At the r2SCAN+U level, orthorhombic MnCrO₃ [No. 33] shows a heat of formation of -2.12 eV per atom.

At the PBE level, TiCl3 [R32] shows a maximum on-site magnetic moment of 0.79 μ_B and a spontaneous magnetization of 0.12 T.

According to r²SCAN, trigonal TiPdP₈ [No. 163] has a crystallographic density D_x of 4.18 g/cm^3, an E_coh of 3.98 eV per atom and a total DOS at the Fermi energy of 0.275 per eV per atom.

According to r2SCAN+U, Co2CrVO8 [Cm] has a net magnetization of 0.00 μB per atom.

At the r2SCAN+rVV10 level, AgPb2YSe4 [Cmmm] shows a heat of formation of -1.00 eV per atom.

According to r²SCAN, tetragonal Mn₂Co₂RhSb [No. 99] has a net magnetization of 1.67 μB per atom.

According to r2SCAN+rVV10, Ba2PtTiSe6 [P-3m1] has a crystallographic density D_x of 6.33 g/cm^3, a formation energy ΔE_cp relative to the most competing phases of 59 meV/atom and an E_coh of 4.62 eV per atom.

According to r2SCAN+U, orthorhombic NaV₂O₄ [No. 25] (remark: the magnetic order is undecided) has a maximum on-site magnetic moment of 1.39 μ_B, a spontaneous magnetization of 0.42 T and an energetic preference for ferromagnetism over the lowest-lying alternative ordering of 0.0 meV per magnetic atom.

At the r2SCAN+U+rVV10 level, hexagonal MoCl₃ [No. 193] shows an energetic preference for ferromagnetism over the lowest-lying alternative ordering of -144.5 meV per magnetic atom.

According to r2SCAN+rVV10, tetragonal LiLuOS [No. 129] has a volume per atom of 14.9 Å3/atom.

At the r²SCAN level, tetragonal V₅B₂Sb [No. 140] shows a volume per atom of 12.3 Å3/atom.

At the PBE level, tetragonal KGaSe₂ [No. 140] (no spin) shows a volume per atom of 27.5 Å3/atom.

According to r2SCAN0, monoclinic ZrF₄ [No. 14] has a net magnetization of 0.00 μB per atom.

At the r2SCAN+U level, orthorhombic KFeO₂ [No. 61] shows a heat of formation of -1.80 eV per atom. When KFeO2 (Pbca) is measured, the formation enthalpy is -691 kJ/mol (298 K, thermochemical tables).

At the r2SCAN+rVV10 level, orthorhombic MnCrSe₂Br [No. 62] shows a net magnetization of 0.00 μB per atom.

At the r²SCAN level, Hf3V3Ga2B [P-62m] shows a net magnetization of 0.00 μB per atom.

At the r2SCAN+rVV10 level, monoclinic SrCuSbOSe₂ [No. 11] shows a volume per atom of 20.8 Å3/atom.

At the LAK level, rhombohedral ordered Na₀.₅Li₂.₅P [No. 166] shows a crystallographic density D_x of 1.78 g/cm^3 and a formation energy ΔE_cp relative to the most competing phases of 49 meV/atom.

According to DD-r2SCANH with spin-orbit coupling, hexagonal Tl₃BO₃ [No. 176] has a bandgap difference (lowest direct − fundamental, DD-r2SCANH) of 0.16 eV.

At the the free ion's multiplets level, tetragonal Li₂EuBO₄ [No. 121] shows an effective paramagnetic moment μ_eff of the isolated f-electron ion at room temperature of 3.1 μ_B.

According to r2SCANh, orthorhombic Li₃ZnAlS₄ [No. 20] has a calculated minimum direct band gap of 4.75 eV and a crystallographic density D_x of 2.40 g/cm^3.

At the PBE level, orthorhombic TbCuGa [No. 62] shows a shear modulus G of 43.3 GPa and a Young's modulus of 110 GPa.

At the HSE06 level, orthorhombic Ga₅P₃Se₃ [No. 24] shows a net magnetization of 0.00 μB per atom.

At the r²SCAN level, Sr2GaPaO6 [P21/c] shows a crystallographic density D_x of 6.90 g/cm^3, a formation energy ΔE_cp relative to the most competing phases of 29 meV/atom and an E_coh of 6.17 eV per atom.

According to r²SCAN, monoclinic LiScTiO₄ [No. 5] has a crystallographic density D_x of 3.57 g/cm^3 and an E_coh of 6.35 eV per atom.

At the HSE06 level, tetragonal CrMoO₄ [No. 113] shows a calculated electronic band gap of 1.48 eV.

At the HSE06 level, tetragonal FeSbO₄ [No. 109] shows a net magnetization of 0.00 μB per atom.

At the r²SCAN level, the (101) surface plane of orthorhombic HfPdP [No. 62] shows a surface formation energy of 1.55 J/m2.

According to r²SCAN, BaReO3 [Pm-3m] has a maximum on-site magnetic moment of 1.18 μ_B, a spontaneous magnetization of 0.00 T and an energetic preference for ferromagnetism over the lowest-lying alternative ordering of -406.1 meV per magnetic atom.

At the r²SCAN level, CsPaF6 [R-3] shows a net magnetization of 0.00 μB per atom.

According to r²SCAN, monoclinic Na₃AgBi₂O₆ [No. 5] has a net magnetization of 0.00 μB per atom.

According to r²SCAN, Heusler Ni₂HfSn has a crystallographic density D_x of 11.40 g/cm^3, a formation energy ΔE_cp relative to the most competing phases of 71 meV/atom, an E_coh of 5.21 eV per atom and a total DOS at the Fermi energy of 0.47 per eV per atom. As measured, Ni2HfSn (Fm-3m) has a density of 11.35 g/cm³ (AlCu2Mn type, powder, X-ray density).